First-principles data

We ran HSE06 on Ag3 Nb1 Se3 Te1 [R3m] and found that its calculated smallest direct gap is 2.459 eV. We ran HSE06 on Cd2 Mg1 S4 Zn1 [P-42m] and found that its calculated band gap is 2.86 eV. When B1 Ni1 Rh2 Y1 [P4/mmm] is calculated with PET-MAD-S 1.6 (machine-learned potential), the lowest optical phonon at the zone centre (negative if imaginary) is 73.77 cm⁻¹. We ran PBEsol on Na2 Ni1 O4 Zn1 [P2/m] and found that its elastic Debye temperature is 555.4 K. We ran HSE06 on LiInO2 [R-3m] and found that its calculated smallest direct gap is 4.128 eV. When GaAlTe3 [Cc] is calculated with PET-MAD-S 1.6+D3(BJ) (machine-learned potential), the elastic Debye temperature is 204.2 K. We ran PBEsol on B4 Hf1 Zr3 [Cm] and found that its volume is 13.1 Å³ per atom. We ran r2SCAN+SOC on Ti6GaSn2 [P-62m] and found that its formation energy is -0.39 eV per atom. When Al1 Co1 Li1 V1 [F-43m] (biaxial ε_∥ = +1.2%, (001) plane) is calculated with vdW-DF-cx, the lowest optical phonon at the zone centre (negative if imaginary) is 229.5 cm⁻¹. We ran r²SCAN on tetragonal scheelite BiVO4 [I41/a] (biaxial ε_∥ = +3%, (110) plane) and found that its energy relative to the unstrained cell is 11.38 meV/atom and its mean in-plane stress, positive in tension is 3.940 GPa. We ran r²SCAN on Al1 As2 Ga2 In1 N2 [Cm] and found that its lowest optical phonon at the zone centre (negative if imaginary) is 55.89 cm⁻¹. When KRbZrClI3Br2 [P1] is calculated with r²SCAN, the volume is 38.6 Å³ per atom. We ran PBEsol on InSc2N3 [I-4m2] and found that its density is 4.667 g/cm³, its mean distance to the nearest neighbour is 2.104 Å, its lattice constant a is 3.481 Å, its lattice constant c is 14.49 Å and its mean distance from the Sc site to its 4 nearest neighbours is 2.096 Å. We ran PBEsol on Be2SnZn2Se5 [Imm2] and found that its lowest optical phonon at the zone centre (negative if imaginary) is 14.58 cm⁻¹. When Ge3 Si1 Ta2 [Cm] is calculated with SCAN, the density of states within about 0.2 eV of the Fermi level is 0.266 states/eV per atom. We ran r2SCAN+D3(BJ) on Ge4 S7 Te1 [Pm] and found that its lowest optical phonon at the zone centre (negative if imaginary) is 23.30 cm⁻¹. We ran HSE06 on Cd2 Hg3 Se8 Zn3 [P3m1] (cell parameters taken from Cd2Hg3Zn3S8) and found that its calculated smallest direct gap is 0.984 eV. When Al2 C1 Mo2 [P63/mmc] is calculated with PET-OMAD-S (machine-learned potential), the volume is 14.3 Å³ per atom. When HfZrZnIn [I4/mmm] is calculated with PBEsol, the bulk modulus is 110 GPa. We ran LDA on Heusler MgNi2In [Fm-3m] and found that its volume is 13.7 Å³ per atom. When marcasite-type RuSb2 is calculated with MACE-MPA-0 (machine-learned potential), the formation energy is -0.26 eV per atom. Experiment gives RuSb2 (Pnnm) a formation enthalpy of -50.39 kJ/mol (powder, high-temperature direct synthesis calorimetry). We ran PBEsol on Sr2TaNO3 [Cmcm] (-3.6% biaxial strain in the (010) plane) and found that its volume is 13.9 Å³ per atom. When Hg2 S2 Te3 Zn3 [R3m] (under +3% shear between [1-100] and [11-20]) is calculated with PET-OMAD-S (machine-learned potential) (remark: without LO-TO splitting), the highest zone-center phonon frequency is 306 cm⁻¹. We ran HSE06 on Hf2InC [R3m] and found that its density of states within about 0.2 eV of the Fermi level is 0.183 states/eV per atom and its mean Fermi velocity is 7.678 10⁵ m/s.